First-principles data

With HSE06, we obtain for Mg1 Pd10 Zn1 (C2/m, monoclinic) a calculated electronic band gap of 0.00 eV. Calculations on S5 Se1 W3 (P3m1, trigonal) with optPBE-vdW yield a calculated electronic band gap of 0.88 eV. With DD-r²SCANH, we obtain for 4H-SnS₂ (+2% biaxial strain in the (0001) plane) a calculated electronic band gap of 2.12 eV. In experiments on unstrained SnS2 (4-layer polytype, P63mc), the band gap is 2.22 eV (optical absorption). Calculations on Al1 Ga1 Se3 (Cmc2₁, orthorhombic) with DD-r²SCANH yield a calculated electronic band gap of 2.99 eV. With HSE06, we obtain for Nb1 Rh1 Sn1 (F-43m, cubic) (+0.75% uniaxial strain along [111]) a calculated electronic band gap of 1.33 eV. With TASK, we obtain for YIn2AlN4 (Cmmm) a calculated electronic band gap of 1.37 eV. Calculations on Ga3 Hf2 Ir3 Mg3 Ti1 (Imm2, orthorhombic) (+3.6% biaxial strain in the (001) plane) with PBEsol yield a calculated electronic band gap of 1.00 eV. Calculations on Ga1 Na1 Rh1 (P4/nmm, tetragonal) with PBEsol yield a calculated electronic band gap of 0.00 eV.